Computed values

[a Pourbaix diagram (r2SCAN, with tabulated energies of ions and oxides)] HfTi₂C₂ (hafnium titanium carbide) (R3̄m), pH: 7: Pourbaix decomposition energy at pH 7 and 0 V = 2.36 eV/atom, fraction of atoms, not counting oxygen and hydrogen, that pass into solution or the gas phase at pH 7 and a potential of 0 V = 40 %, volume of oxygen-bearing solid decomposition products relative to the original volume at 0 V and pH 7 = 1.5
[a Pourbaix diagram (r2SCAN, with tabulated energies of ions and oxides)] Ti₃Se₄ (titanium selenide) (P6₃/m), pH: 7: Pourbaix decomposition energy at pH 7 and 0 V = 0.83 eV/atom, fraction of atoms, not counting oxygen and hydrogen, that pass into solution or the gas phase at pH 7 and a potential of 0 V = 57 %, volume of oxygen-bearing solid decomposition products relative to the original volume at 0 V and pH 7 = 0.6
[a Pourbaix diagram (r2SCAN, with tabulated energies of ions and oxides)] Pd₁₃B₂ (palladium boride) (P1̄), pH: 7: Pourbaix decomposition energy at pH 7 and 0 V = 0.23 eV/atom, fraction of atoms, not counting oxygen and hydrogen, that pass into solution or the gas phase at pH 7 and a potential of 0 V = 13 %, volume of oxygen-bearing solid decomposition products relative to the original volume at 0 V and pH 7 = 0.0
[a Pourbaix diagram (r2SCAN, with tabulated energies of ions and oxides)] Mo3Si4 (I4/mmm), pH: 7: Pourbaix decomposition energy at pH 7 and 0 V = 2.18 eV/atom, fraction of atoms, not counting oxygen and hydrogen, that pass into solution or the gas phase at pH 7 and a potential of 0 V = 57 %, volume of oxygen-bearing solid decomposition products relative to the original volume at 0 V and pH 7 = 1.0
[a Pourbaix diagram (r2SCAN, with tabulated energies of ions and oxides)] MnCuAs (manganese copper arsenide) (Pnma), pH: 7: Pourbaix decomposition energy at pH 7 and 0 V = 0.46 eV/atom, fraction of atoms, not counting oxygen and hydrogen, that pass into solution or the gas phase at pH 7 and a potential of 0 V = 33 %, volume of oxygen-bearing solid decomposition products relative to the original volume at 0 V and pH 7 = 0.0
[a Pourbaix diagram (r2SCAN, with tabulated energies of ions and oxides)] ThCr2Si2-type LaCo2Si2 (I4/mmm), pH: 7: Pourbaix decomposition energy at pH 7 and 0 V = 2.26 eV/atom, fraction of atoms, not counting oxygen and hydrogen, that pass into solution or the gas phase at pH 7 and a potential of 0 V = 100 %, volume of oxygen-bearing solid decomposition products relative to the original volume at 0 V and pH 7 = 0.0
[a Pourbaix diagram (r2SCAN, with tabulated energies of ions and oxides)] Ti₄GaN₂ (titanium gallium nitride) (Cmcm), pH: 7: Pourbaix decomposition energy at pH 7 and 0 V = 1.78 eV/atom, fraction of atoms, not counting oxygen and hydrogen, that pass into solution or the gas phase at pH 7 and a potential of 0 V = 29 %, volume of oxygen-bearing solid decomposition products relative to the original volume at 0 V and pH 7 = 1.7
[a Pourbaix diagram (r2SCAN, with tabulated energies of ions and oxides)] Ba3Al2Si2 (Immm), pH: 7: Pourbaix decomposition energy at pH 7 and 0 V = 4.31 eV/atom, fraction of atoms, not counting oxygen and hydrogen, that pass into solution or the gas phase at pH 7 and a potential of 0 V = 43 %, volume of oxygen-bearing solid decomposition products relative to the original volume at 0 V and pH 7 = 0.7
[a Pourbaix diagram (r2SCAN, with tabulated energies of ions and oxides)] MgZn₂S₃ (magnesium zinc sulfide) (Cmc2₁), pH: 7: Pourbaix decomposition energy at pH 7 and 0 V = 0.21 eV/atom, fraction of atoms, not counting oxygen and hydrogen, that pass into solution or the gas phase at pH 7 and a potential of 0 V = 33 %, volume of oxygen-bearing solid decomposition products relative to the original volume at 0 V and pH 7 = 0.0